{"formula": "HfMnCuRh", "sg": "F-43m", "xc": "DFT-PBEsol", "maximum spin magnetic moment on a single atom [μB]": 3.694}
{"formula": "CsRb2CeCl6", "sg": "R3", "xc": "DFT-HSE06", "maximum spin magnetic moment on a single atom [μB]": 0.985}
{"formula": "thortveitite-type manganese pyroarsenate", "xc": "PBEsol0", "remark": "not the ground state", "maximum spin magnetic moment on a single atom [μB]": 4.592}
{"formula": "VBrCl", "sg": "P3m1", "xc": "r²SCAN+rVV10", "remark": "not the ground state", "maximum spin magnetic moment on a single atom [μB]": 2.667}
{"formula": "Sr2MnZnO2S2", "sg": "Cm", "xc": "DFT-r2SCAN", "maximum spin magnetic moment on a single atom [μB]": 3.906}
{"formula": "Pb3FeSeTe3", "sg": "R3m", "xc": "r²SCAN+rVV10", "remark": "not the ground state", "maximum spin magnetic moment on a single atom [μB]": 3.496}
{"formula": "CuMgF4", "sg": "P2_1/c", "case": "on the lattice of MgAgF4", "xc": "DFT-r2SCAN", "maximum spin magnetic moment on a single atom [μB]": 0.788}
{"formula": "Er2Ba2O5", "sg": "C2/m", "xc": "mBEEF", "maximum spin magnetic moment on a single atom [μB]": 2.775}
{"formula": "Co2GeS4", "sg": "I-42m", "case": "on the lattice of Mn2GeS4", "xc": "DFT-PBEsol", "maximum spin magnetic moment on a single atom [μB]": 1.554}
{"formula": "Cu2SnSiO6", "sg": "Pmm2", "case": "on the lattice of Cu2SnGeO6", "xc": "v2-sregTM", "maximum spin magnetic moment on a single atom [μB]": 0.665}
{"formula": "CrLi2OF5", "sg": "Cm", "case": "on the lattice of Li2MoOF5", "xc": "AM05", "maximum spin magnetic moment on a single atom [μB]": 1.071}
{"formula": "wolframite-type nickel tungstate", "case": "+1% biaxial strain in the (001) plane", "xc": "DFT-r2SCAN", "remark": "not the ground state", "maximum spin magnetic moment on a single atom [μB]": 1.683, "ΔE vs. the undeformed cell [meV/atom]": 1.907, "average in-plane stress (σxx + σyy)/2 (tensile > 0) [GPa]": 2.848, "experiment": "unstrained NiWO4 (P2/c): ordered moment = 2.25 μB (single crystal, for Ni, single-crystal neutron diffraction)"}
{"formula": "MoSrF6", "sg": "C2/m", "xc": "HSE03", "maximum spin magnetic moment on a single atom [μB]": 1.257}
{"formula": "Mn3HgSe3Te", "sg": "P3m1", "xc": "optB88-vdW+SOC", "remark": "not the ground state", "maximum spin magnetic moment on a single atom [μB]": 4.347, "largest magnitude of the atomic orbital moment μL [μB]": 0.013}
{"formula": "Ga2FeTe4", "sg": "P-42m", "case": "-2.4% uniaxial strain along [001]", "xc": "DFT-HSE06", "remark": "not the ground state", "maximum spin magnetic moment on a single atom [μB]": 3.604, "ΔE vs. the undeformed cell [meV/atom]": 2.086, "stress along the uniaxial loading direction (positive for tension) [GPa]": -0.869}
{"formula": "VSeBr", "sg": "P21/m", "case": "at 2 GPa", "xc": "DFT (LDA)", "maximum spin magnetic moment on a single atom [μB]": 1.657}
{"formula": "BaVF6", "sg": "R-3m", "xc": "TASK", "maximum spin magnetic moment on a single atom [μB]": 1.032}
{"formula": "NiMnF6", "sg": "R-3", "xc": "LDA+U", "maximum spin magnetic moment on a single atom [μB]": 2.957}
{"formula": "ZnMoF6", "sg": "R-3", "xc": "PBEsol+SOC", "maximum spin magnetic moment on a single atom [μB]": 1.678, "largest magnitude of the atomic orbital moment μL [μB]": 0.224}
{"formula": "Cd2CuAs2O8", "sg": "P-1", "xc": "mTASK", "maximum spin magnetic moment on a single atom [μB]": 0.689}
{"formula": "CuFeSr2O6", "sg": "R-3", "xc": "DFT-HSE06", "maximum spin magnetic moment on a single atom [μB]": 2.817}
{"formula": "CrBiF6", "sg": "R-3", "xc": "DFT-r2SCAN", "maximum spin magnetic moment on a single atom [μB]": 2.551}
{"formula": "MoZr3S4Se2Te2", "sg": "P1", "xc": "HSE06+D3(BJ)", "maximum spin magnetic moment on a single atom [μB]": 1.364}
{"formula": "SnMnAg2S4", "sg": "I-42m", "xc": "r²SCANh", "maximum spin magnetic moment on a single atom [μB]": 4.457}